Calculated properties

r2SCAN+rVV10 run on Sn12Ta5Se22 in P1 finished: average volume per atom = 24.9 Å3/atom
r2SCAN run on In31TcO31N in Cm finished: average volume per atom = 18.2 Å3/atom
r2SCAN+U run on Ruddlesden-Popper Sr3Fe2O6 in I4/mmm finished: average volume per atom = 13.8 Å3/atom
r2SCAN run on W3Tc7CoSi5 in R3m finished: average volume per atom = 13.5 Å3/atom
r2SCAN run on CuPSe in Pbcn finished: average volume per atom = 19.3 Å3/atom
r2SCAN+rVV10 run on BiMnSbSeS3 in Cmc21 finished: average volume per atom = 24.1 Å3/atom
r2SCAN run on LiSrAlN2 in P21/c finished: average volume per atom = 12.8 Å3/atom
r2SCAN run on Nb6AgBi in Cmcm finished: average volume per atom = 20.3 Å3/atom
r2SCAN run on Li6Co7 in P6/m finished: average volume per atom = 12.4 Å3/atom
r2SCANh run on Mg11BeSi12SbAs23 in P1 finished: average volume per atom = 23.1 Å3/atom
r2SCAN run on Hf3Hg2B4 in P-3m1 finished: average volume per atom = 13.7 Å3/atom
r2SCAN run on CuNi40IrTe32 in Pm finished: average volume per atom = 18.8 Å3/atom
r2SCAN+U run on Ti5GeO12 in I-4m2 finished: average volume per atom = 11.3 Å3/atom
r2SCAN run on Cd2GeAs4 in Pnma finished: average volume per atom = 24.8 Å3/atom [experimental value: volume 24.12 Å³/atom (diffraction)]
r2SCAN+rVV10 run on BaLaH2OI in P4/nmm finished: average volume per atom = 22.6 Å3/atom
r2SCAN run on NiPt2InTe2 in P63/mmc finished: average volume per atom = 20.0 Å3/atom